Computed values

crystal; symmetry; system; experiment; functional; remark; result
Al2 Ni1; Immm, #71; under +2.4% shear between [010] and [001]; -; PET-MAD-S 1.6 (machine-learned potential); doubtful: it relaxed to a cell whose proportions differ from the given one's by over 8%; "E_strained − E_unstrained 2.016 meV atom⁻¹; shear stress τ 2.034 GPa"
BaCaZr2O6; Amm2; on the lattice of BaSrZr2O6; -; GGA-PBE; -; computed E_gap 3.32 eV
O6 Sn3 Ti1; P4/mmm, #123; keeping the TiPb3O6 lattice; -; rSCAN; -; computed minimum direct band gap 1.609 eV
O12 Sr4 Ti3 Zr1; Pmmm, #47; 4 GPa; -; GGA-PBEsol; -; cell volume per atom 12.1 Å3/atom
Pt2 Si1; P6_3/mmc, #194; -; -; r²SCAN; -; N(E) within ~0.2 eV of EF 0.385 states/eV per atom
Cr1 H1 Se2; Cmcm, #63; -; -; PET-OMat-S (machine-learned potential); -; incompressibility 54 GPa
Li6S2HI; C2; -; -; HSEsol; -; computed minimum direct band gap 4.700 eV
Br3 Cl3 Cs2 Tl2; Fmm2, #42; +1.6% strain applied along the [010] axis; -; r²SCAN; -; computed minimum direct band gap 1.557 eV
Be1 C2 Cu2 Si1; P-6m2, #187; -; -; rev-vdW-DF2; -; N(E) within ~0.2 eV of EF 0.228 states/eV per atom
Al1 N4 Sc3; Pm, #6; keeping the In3AlN4 lattice; -; optB86b-vdW; -; computed minimum direct band gap 2.895 eV
Ba1 O6 Sc2 Sn1; R32, #155; 12 GPa; -; GGA-PBEsol; -; computed minimum direct band gap 1.300 eV
TlNiZrF7; Cmcm; -; -; PBE+U; -; ΔHf -3.18 eV per atom
O7 Sn1 Sr3 Ti1; I4mm, #107; -; -; GGA-PBE; -; cell volume per atom 14.2 Å3/atom
Ti2Mo2CN; Imm2; -; -; vdW-DF-C09; -; N(E) within ~0.2 eV of EF 0.734 states/eV per atom
CuNdO2; I41/amd; -; CuNdO2 (R-3m): volume 16.99 Å³/atom (diffraction); MACE-MPA-0 (machine-learned potential); -; cell volume per atom 15.4 Å3/atom
Au1 Pd1; R-3m, #166; biaxially strained by +1% in the (0001) plane; -; GGA-PBE; -; computed E_gap 0.00 eV